{"formula": "Ge2 Si3 Sn5", "sg": "R3m", "xc": "MACE-MPA-0 (machine-learned potential)", "atomic volume [Å³/atom]": 28}
{"formula": "beta-TaNO", "sg": "P21/c", "xc": "DFT-PBEsol", "atomic volume [Å³/atom]": 11, "measured": "volume = 10.66 Å³/atom (diffraction)"}
{"formula": "Nb2AlC MAX phase", "sg": "P63/mmc", "xc": "r²SCAN-L", "ΔEf [eV atom⁻¹]": -0.6}
{"formula": "C16H12Te2", "sg": "P21/c", "xc": "r²SCAN+rVV10", "hole effective mass (harmonic mean over directions) [m_0]": 2.898}
{"formula": "O6 Sr1 W1 Zr1", "sg": "P312", "xc": "DFT (LDA)", "effective mass of electrons [m_0]": 1.90}
{"formula": "Bi2 Nb3 P2 Zr1", "sg": "P3m1", "xc": "PET-OMat-S (machine-learned potential)", "elastic stiffness c44 [GPa]": 77.37, "Hill-averaged Poisson ratio": 0.314, "isotropic aggregate VP [km/s]": 4.643, "speed of sound (shear waves, polycrystal) [km/s]": 2.419, "θD from the mean sound velocity [K]": 294.4}
{"formula": "Ba2 In1 Li6", "sg": "P-3m1", "xc": "PET-OMat-S (machine-learned potential)", "remark": "without LO-TO splitting", "ω_max(Γ) [cm⁻¹]": 293}
{"formula": "S3 Sb4 Se2 Te1", "sg": "P3m1", "case": "+0.75% uniaxial strain parallel to [1-100]", "xc": "GW (G0W0 from HSE06)", "calculated energy band gap [eV]": 0.8}